First-principles data

Experiment gives Co3O4 (Fd-3m) a shear modulus of 83.7 GPa (polycrystal, 295 K, resonant ultrasound spectroscopy), a Young's modulus of 219 GPa (polycrystal, 295 K, resonant ultrasound spectroscopy) and a Poisson's ratio of 0.308 (polycrystal, 295 K, resonant ultrasound spectroscopy). According to optB88-vdW, spinel cobalt(II,III) oxide has an aggregate shear modulus of 82.2 GPa, a tensile modulus (isotropic) of 219 GPa, an isotropic transverse contraction ratio of 0.329, a C11 of 304 GPa, a C12 of 166 GPa and a C13 of 166 GPa.